Computed values

crystal & space group & system & functional & remark & calculated minimum direct band gap [eV] & lab value \\
\hline
WSSe & - & ultrathin sheet, biaxial in-plane strain ε = -0.8% & PBE0@PBE & - & 3.154 & - \\
Li5F3Cl2 & R-3m & P = 6 GPa & r2SCAN & - & 5.765 & - \\
Ga2AlN3 & P3m1 & +4.5% biaxial strain in the (0001) plane & HSE06@PBE & - & 2.874 & Ga2AlN3 (alloy, P63mc): band gap 4.09 eV (film, photoluminescence peak) \\
gallium mononitride & - & (0001) plane strained biaxially by +1.5%, remaining dimensions unchanged & PBEsol & - & 1.707 & unstrained GaN (P63mc): band gap 3.39 eV (300 K) \\
La3YO6 & P3m1 & (0001) biaxial strain, ε = +1% & r2SCAN & - & 4.374 & - \\
Sn3GeSi2N8 & Pm & - & PBE0@PBE & - & 3.271 & - \\
ordered In0.25Al0.75N & P3m1 & (0001) biaxial strain, ε = -1% & HSE06@PBE & - & 2.515 & - \\
LaOH & Fddd & - & PBE & - & 2.367 & - \\
Ba2LaTaO6 & C2/m & +2% biaxial strain in the (001) plane, other dimensions held & PBEsol & - & 3.612 & - \\
SnSSe & P2/m & - & vdW-DF-cx & - & 0.728 & - \\
ScInSe3 & P3m1 & - & PBE0 & - & 2.672 & - \\
Mo2S2SeTe & P3m1 & (0001) plane strained biaxially by +3%, remaining dimensions unchanged & PBE+D3(BJ) & doubtful: the gap is so narrow that the bands may be crossed or inverted & 0.946 & - \\